compound, symmetry, system, experiment, method, remark, result
PbTe, "Cmcm, No. 63", -, "PbTe (halite, Fm-3m): hole mass = 0.14 m_e (density-of-states)", GLLB-SC, -, hole effective mass (harmonic mean over directions) 0.200 m0
MnFeCo2Ni4, Pmm2, -4.5% biaxial strain in the (001) plane, -, r2SCAN meta-GGA, -, net spin moment 1.58 Bohr magnetons per atom
BaLa2FeO6, "R-3, No. 148", -, -, rSCAN, -, CBM effective mass 2.15 m0
Ti3InN, Pm-3m, "+2% biaxial strain in the (001) plane, other dimensions held", -, revTPSS, -, computed energy band gap 0.00 eV
chalcopyrite AgAlS2, -, at 1 GPa, AgAlS2 (I-42d) at ambient pressure: volume = 20.80 Å³/atom (diffraction), OFR2, -, atomic volume 20.5 Å³/atom
ordered Al0.25In0.75Se, "Cm, No. 8", P1 order with 0% unlike pairs, -, HSE06+D3, -, density ρ 4.931 g/cc; mean nearest-neighbour distance 2.543 Å; a-axis lattice constant 13.71 Å; cell parameter along the b axis 7.917 Å; c 8.845 Å; angle β between the conventional lattice vectors a and c 105.3 °
GaSb, -, on the lattice of InSb, "unstrained GaSb (phase not stated): bulk modulus = 56.4 GPa (298 K, cubic, from single-crystal elastic constants)", GGA-PBEsol, -, bulk modulus B 19 GPa
SrScO3, "Pm-3m, No. 221", -, -, WC, -, N(E) within ~0.2 eV of EF 0.959 states/eV per atom
Ta3N5, Cmcm, -, -, HSE12s, -, computed energy band gap 2.29 eV
Li6Ba4TaNbN8, "C2, No. 5", -, -, GGA-PBEsol, -, a-axis lattice constant 11.20 Å; cell parameter along the b axis 5.585 Å; c 10.95 Å; density ρ 5.420 g/cc; mean nearest-neighbour distance 2.145 Å; angle β between the conventional lattice vectors a and c 119.1 °
Zr5TaSiC3, "P3m1, No. 156", -, -, GGA-PBEsol, -, optical reflectivity at a wavelength of 589 nm 53.42 %; real refractive index (589 nm) 3.228; imaginary part of the refractive index at 589 nm 3.137; real refractive index (193 nm) 1.643; imaginary part of the refractive index at 193 nm 1.970
wurtzite BP, P63mc, -, "BP (zinc blende, F-43m): band gap = 2.0 eV", mBEEF, -, computed energy band gap 1.41 eV
PtPd2Al, "Fmmm, No. 69", -, -, GGA-PBEsol, -, N(E) within ~0.2 eV of EF 0.568 states/eV per atom
PbRh2S6, "P-31m, No. 162", -, -, SevenNet-l3i5 (machine-learned potential), doubtful: it relaxed to a cell whose proportions differ from the given one's by over 8%, atomic volume 20.2 Å³/atom
ordered ZrSe1.5Te0.5, "C2/m, No. 12", -, -, HSE06+D3, -, shortest Te–neighbor distance in the first coordination shell 2.894 Å; largest Te–ligand distance in the first coordination shell 2.902 Å
Nb6MoRu, "Fmmm, No. 69", -, -, vdW-DF-cx, -, N(E) within ~0.4 eV of EF 0.736 states/eV per atom
Sb3Cl14Br, I4/m, on the lattice of P3Cl14Br, -, r2SCAN meta-GGA, -, computed smallest valence-to-conduction band gap at the same k-point 1.206 eV
YNaGe2S4, "P2/m, No. 10", -, -, r2SCAN meta-GGA, -, atomic volume 21.1 Å³/atom
In4Hf2PbO12, P1, -, -, MGGAC, doubtful, hole effective mass (harmonic mean over directions) 2.378 m0
VCrGaC, "P-3m1, No. 164", -, -, GGA-PBEsol, -, wavenumber of the lowest-lying optical phonon at the Brillouin zone centre (negative if imaginary) 100.7 cm⁻¹
C28H24N2O4S4, "P-1, No. 2", at 2 GPa, -, HSE06+D3(BJ), -, CBM effective mass 1.57 m0
NaFeF6, R-3, -, -, MS1, doubtful, CBM effective mass 5.81 m0
LuPd3, "Pm-3m, No. 221", -, volume = 16.35 Å³/atom (diffraction), PET-OMAD-S (machine-learned potential), -, atomic volume 16.3 Å³/atom
SrSn2Sb2, "R-3m, No. 166", -, -, GGA-PBEsol, -, E_form -0.44 eV per atom
Zn3STe2, P3m1, -, -, M06-SX, -, computed smallest valence-to-conduction band gap at the same k-point 1.315 eV
V3B4, "Immm, No. 71", -, -, AM05, -, N(E) within ~0.2 eV of EF 0.409 states/eV per atom
InO, P41212, -, -, r2SCAN meta-GGA, -, bulk modulus B 63 GPa
K3CeP2S8, "P21/c, No. 14", -, -, MVS, -, highest spin moment of any atom 1.089 Bohr magnetons
PtCo4Ni3, Pmm2, -2% biaxial strain in the (010) plane, -, HSE06 hybrid DFT, "doubtful: the cells may be in different spin or electronic states, so their differences needn't come from the stated change", net spin moment 1.31 Bohr magnetons per atom
C6HCl2N3O6, "C2, No. 5", at 1.5 GPa, -, HSE06+D3, -, atomic volume 12.6 Å³/atom
Al4PBiSb2, I-42m, -, -, MACE-MPA-0 (machine-learned potential), -, E_form -0.15 eV per atom
FeCo3Pd, "P-1, No. 2", P-1 order with 62% unlike pairs, -, r2SCAN meta-GGA, -, N(E) within ~0.4 eV of EF 0.795 states/eV per atom; spin polarization near the Fermi level -68.59 %; highest spin moment of any atom 2.970 Bohr magnetons